| compound | space group | case | theory | remark | maximum zone-center phonon frequency (no LO-TO splitting) [1/cm] | measured |
|---|---|---|---|---|---|---|
| rhombohedral N2SiZn | #160 | - | DFT-PBE | without LO-TO splitting | 985 | - |
| orthorhombic CrH2Sc | #47 | - | DFT-PBEsol | without LO-TO splitting | 1459 | - |
| trigonal LaO3Sc | #156 | - | MACE-MPA-0 (machine-learned potential) | without LO-TO splitting | 560 | - |
| monoclinic MoO8V3 | #12 | - | DFT-PBEsol | without LO-TO splitting | 692 | - |
| trigonal ordered Cd0.5Zn0.5Se0.5Te0.5 | #156 | - | PET-OMAD-S (machine-learned potential) | without LO-TO splitting | 183 | - |
| cubic Ba2O6PSb | #225 | - | DFT-PBE | without LO-TO splitting | 657 | - |
| CdS | P63mc | on the lattice of CdSe | RPBE+D3 | without LO-TO splitting | 234 | CdS (F-43m): highest zone-centre phonon = 246 cm⁻¹ (film, 4.1 nm, 100 K, in situ resonant Raman) |
| rhombohedral Cl12Cs4GeTi | #166 | - | SevenNet-0 (machine-learned potential) | without LO-TO splitting | 329 | - |
| rutile-type O2Ru | - | - | DFT-PBEsol | without LO-TO splitting | 717 | highest zone-centre phonon = 716 cm⁻¹ (rutile, single crystal, B2g, highest of Raman-active modes only, Raman scattering) |
| tetragonal Ge2SiZr | #115 | - | DFT-PBEsol | without LO-TO splitting | 325 | - |
| trigonal AgGaO2 | #156 | - | MACE-MPA-0 (machine-learned potential) | without LO-TO splitting | 713 | AgGaO2 (3-layer polytype, R-3m): highest zone-centre phonon = 674 cm⁻¹ (powder, Raman) |
| cubic ordered Mg0.75Cd0.25S | #215 | -3% equibiaxial strain in (111) | DFT-PBEsol | without LO-TO splitting | 365 | - |
| monoclinic AlN5Sc2Y2 | #12 | - | MACE-MPA-0+D3(BJ) (machine-learned potential) | without LO-TO splitting | 621 | - |
| cubic TiV2 | #227 | - | DFT-PBEsol | without LO-TO splitting | 346 | - |
| Sn2GeC | P-4m2 | - | PET-MAD-S 1.6 (machine-learned potential) | without LO-TO splitting | 520 | - |
| wurtzite CdTe | #186 | - | Stillinger-Weber (force field) | without LO-TO splitting | 204 | CdTe (F-43m): highest zone-centre phonon = 141 cm⁻¹ (Raman scattering) |
| Ti | P6/mmm | +3% biaxial strain in the (10-10) plane | DFT (r2SCAN) | without LO-TO splitting | 220 | - |
| S2W | - | sheet, biaxial in-plane strain ε = +1.5% | rVV10 | without LO-TO splitting | 407 | - |
| CuSe | P4/nmm | +2.4% biaxial strain in the (001) plane, other dimensions held | DFT (LDA) | without LO-TO splitting | 238 | unstrained CuSe (hexagonal CuSe, P63/mmc): highest zone-centre phonon = 262 cm⁻¹ (powder, micro-Raman spectroscopy) |
| Y4P2S3 | P-6m2 | - | MACE-MPA-0 (machine-learned potential) | without LO-TO splitting | 359 | - |
| hcp Ag | P63/mmc | +1% uniaxial strain along [0001] | PET-OMAD-S (machine-learned potential) | without LO-TO splitting | 168 | - |
| tetragonal ordered NaTa0.5Nb0.5O3 | #123 | - | SevenNet-0 (machine-learned potential) | without LO-TO splitting | 842 | - |
| Ge3Si3N8 | P3 | - | PET-OMAD-S (machine-learned potential) | without LO-TO splitting | 961 | - |
| monoclinic ordered Sn0.3Ge0.4Si0.3 | #8 | - | GFN1-xTB (tight binding) | without LO-TO splitting | 361 | - |